Calculated properties

DFT (r2SCAN) predicts that ZrTaCN [P4/mmm] has a calculated energy band gap of 0.00 eV.
hybrid DFT (HSE06) gives Cu₂MoO₄ (copper molybdenum oxide) [Pn3̄m, no. 224] a calculated energy band gap of 4.02 eV.
rev-vdW-DF2 predicts that WMoS₄ (tungsten molybdenum sulfide) [Pmma, no. 51] has a calculated energy band gap of 0.85 eV. As measured, WMoS4 (alloy, P63/mmc) has a band gap of 1.4 eV (photoluminescence at ambient conditions).
hybrid DFT (HSE06) gives K₂Y₄Sn₂S₁₁ (potassium yttrium tin sulfide) [P4/ncc, no. 130] a calculated energy band gap of 2.38 eV.
HSEsol gives KSrBiMoO6 [Pna21] a calculated energy band gap of 3.85 eV.
hybrid DFT (HSE06) gives CsLaTh2O6 [P-3m1] a calculated energy band gap of 4.12 eV.
r2SCAN+rVV10 predicts that Zn2VO3(AsO4) [P-3] (no spin) has a calculated energy band gap of 2.33 eV.
an optimally tuned hybrid with spin-orbit coupling gives Mg₃SiTe [R3̄m, no. 166] a calculated energy band gap of 1.18 eV.
G0W0 with spin-orbit coupling predicts that HgZn₂Te₃ (mercury zinc telluride) [Cc, no. 9] has a calculated energy band gap of 1.30 eV.
DFT (r2SCAN) gives LaRu3B2 [P6/mmm] a calculated energy band gap of 0.00 eV.
r2SCAN+rVV10 predicts that Ba7Zn2In4Sn6Br2 [R3m] has a calculated energy band gap of 0.00 eV.
hybrid DFT (HSE06) gives Lu₃GeV₇WO₂₄ [P1, no. 1] a calculated energy band gap of 2.15 eV.
G0W0 with spin-orbit coupling gives Mg₂HfSn₃I₁₄ (magnesium hafnium tin iodide) [P1, no. 1] a calculated energy band gap of 3.04 eV.
DFT (r2SCAN) predicts that arsenic anhydride (As₂O₅) [Pnma, no. 62] has a calculated energy band gap of 2.29 eV.
DFT (r2SCAN) gives Sc4HfSiO4(AsO4)4 [Imma] a calculated energy band gap of 4.59 eV.
DFT (r2SCAN) gives K₂Ta₅N₈ (potassium tantalum nitride) [P2/m, no. 10] a calculated energy band gap of 0.00 eV.
G0W0 with spin-orbit coupling gives K₂PbSnBr₂Cl₄ [P2₁/m, no. 11] a calculated energy band gap of 4.36 eV.
r2SCANh predicts that NaReN2 [P-6m2] has a calculated energy band gap of 0.71 eV.
hybrid DFT (HSE06) gives lithium borocarbide (LiBC) [P6₃/mmc, no. 194] a calculated energy band gap of 1.60 eV.
r2SCANh gives Mg₂AsN₃ [Cmc2₁, no. 36] a calculated energy band gap of 4.09 eV.
hybrid DFT (HSE06) gives Rb8WMo8Sb6TeO48 [C2] a calculated energy band gap of 1.74 eV.
hybrid DFT (HSE06) predicts that CsScS₂ (cesium scandium sulfide) [P3₁21, no. 152] has a calculated energy band gap of 3.65 eV.
HSEsol predicts that MgSn₃O₇ (magnesium tin oxide) [Cc, no. 9] has a calculated energy band gap of 3.13 eV.
hybrid DFT (HSE06) gives K₃BiO (potassium bismuth oxide) [C2/m, no. 12] a calculated energy band gap of 0.94 eV.